| crystal | space group | case | method | remark | result | experiment |
|---|---|---|---|---|---|---|
| fluorite CdF₂ | #225 | - | rev-vdW-DF2 | - | volume per atom 13.5 Å^3/atom | volume 13.03 Å³/atom (diffraction) |
| Sc2InP3 | P-6m2 | - | DFT-PBEsol | - | mean density of states in a window of roughly ±0.2 eV centred on E_F 0.201 states/eV per atom | - |
| HfGe₂SiO₈ | #65 | - | DFT-PBEsol | - | hole eff. mass (directional harmonic avg.) 1.681 m_e; Voigt–Reuss–Hill shear modulus 133.3 GPa; polycrystalline Young's modulus (Hill) 336.5 GPa; VRH Poisson's ratio 0.263; polycrystalline longitudinal elastic wave velocity v_l 7.795 km s⁻¹ | - |
| WN | #186 | - | PET-OMAD-S (machine-learned potential) | - | frequency of the lowest Γ-point optical mode (negative values denote imaginary frequencies) 90.67 cm-1 | - |
| tetragonal ZrO₂ | - | -1% biaxial strain parallel to (001) | DFT-PBEsol | without LO-TO splitting | highest Γ-point phonon frequency 658 cm-1 | unstrained ZrO2 (tetragonal, P42/nmc): highest zone-centre phonon 648 cm⁻¹ (powder, Raman spectroscopy) |
| SnSi4C5 | P3m1 | +1.5% biaxial strain in the (0001) plane | vdW-DF-C09 | - | hole eff. mass (directional harmonic avg.) 0.576 m_e | - |
| ScGe2SbTe5 | P3m1 | - | PBE0 | doubtful: the k-points may have missed a band edge, or a crossing of bands | computed energy gap 1.26 eV | - |
| SnSiO₄ | #14 | - | DFT (LDA) | - | effective mass of electrons 0.30 m_e | - |
| GeSiS4 | I-4 | +1.2% uniaxial strain along [110] | DFT-PBE | - | effective mass of electrons 1.17 m_e | - |
| WSSe | - | free-standing 2D crystal | DFT-PBEsol | doubtful | work function Φ 4.83 eV | - |
| Cr₃P | #121 | -2% biaxial strain parallel to (110) | DFT-PBE | - | perpendicular strain ε_⊥ along the (110) normal 1.551 % | - |
| Zr₂Ni | #140 | - | TPSS | doubtful: it includes the strain energy of another functional's geometry | ΔE_f -0.33 eV/atom | formation enthalpy -93.61 kJ/mol (298 K, direct synthesis calorimetry) |
| γ′-Fe₄C | - | +2% biaxial strain parallel to (001) | DFT-PBE | - | volume per atom 10.9 Å^3/atom | - |
| Sc₃Al₂InN₆ | #157 | - | DFT-PBEsol | without LO-TO splitting | highest Γ-point phonon frequency 658 cm-1 | - |
| Ga2CS | R3m | -2% uniaxial strain along [0001] | DFT-PBEsol | - | lattice parameter along the a axis 3.515 Å; c 17.99 Å; density 4.750 g/cm³; average nearest-neighbor distance ⟨d_NN⟩ 2.079 Å; smallest first-neighbour distance of carbon 1.958 Å; distance from C to its farthest first-shell neighbor 2.057 Å | - |
| Mn₃S₂Se | #119 | antiferromagnetic order between adjacent (100) planes | LAK | - | maximum spin magnetic moment on a single atom 4.303 μ_B | - |
| NaTlNi₂O₃ | #19 | - | PBE+U | - | maximum spin magnetic moment on a single atom 1.760 μ_B | - |
| 4H-SiC | #186 | -2.4% strain along the [0001] axis, no transverse cell relaxation | GW (G0W0 from PBEsol) | - | computed minimum direct band gap 4.344 eV | unstrained SiC (3C, F-43m): smallest direct gap 6.0 eV (298 K) |
| t-HfO₂ | - | - | PW91 | - | ΔE_f -3.61 eV/atom | HfO2 (phase not stated): formation enthalpy -271.1 kcal/mol (298 K) |
| CdS2V2O10 | Fddd | - | PBE+U | - | maximum spin magnetic moment on a single atom 1.950 μ_B | - |
| BaZrO₂F₂ | #160 | - | DFT-r2SCAN | - | computed minimum direct band gap 4.620 eV | - |
| Ti₃Co₃GeSi₂ | #174 | - | DFT-r2SCAN | - | mean density of states in a window of roughly ±0.2 eV centred on E_F 0.616 states/eV per atom; electron spin polarization in an energy window around E_F 11.57 %; maximum spin magnetic moment on a single atom 0.434 μ_B | - |
| CsIn2FeF10 | Pmma | - | PBE+U | - | volume per atom 15.7 Å^3/atom | - |
| TiO2 | Pnma | - | rSCAN | - | computed minimum direct band gap 3.693 eV | TiO2 (anatase, I41/amd): smallest direct gap 3.98 eV (experiment quoted from earlier work) |
| CdZnS₂ | #160 | - | PBEsol+D3 | - | frequency of the lowest Γ-point optical mode (negative values denote imaginary frequencies) 53.16 cm-1 | - |
| KZnLaH6 | P3m1 | - | r2SCAN+D3(BJ)-ATM | without LO-TO splitting | highest Γ-point phonon frequency 1354 cm-1 | - |
| HfVN₂F₂ | #6 | - | PET-OMat-S (machine-learned potential) | - | volume per atom 12.3 Å^3/atom | - |
| AlTa₂IrCo₈ | #8 | - | DFT-PBE | - | ΔE_f -0.23 eV/atom | - |
| YGe₂SbTe₅ | #156 | - | HSE03 | - | computed minimum direct band gap 0.721 eV | - |
| Sc2In2GaN5 | R3m | - | DFT-r2SCAN | - | effective mass of electrons 0.41 m_e | - |
| ZnSiO3 | R32 | - | SevenNet-0 (machine-learned potential) | - | Voigt–Reuss–Hill shear modulus 67.46 GPa; polycrystalline Young's modulus (Hill) 181.3 GPa; C11 306.1 GPa; C12 202.3 GPa; C13 92.10 GPa; C33 355.9 GPa | - |
| PbBr₂ | #64 | - | DFT-HSE06 | - | computed minimum direct band gap 3.304 eV | PbBr2 (Pnma): band gap 4.1 eV (8 K, two-photon excitation spectroscopy) |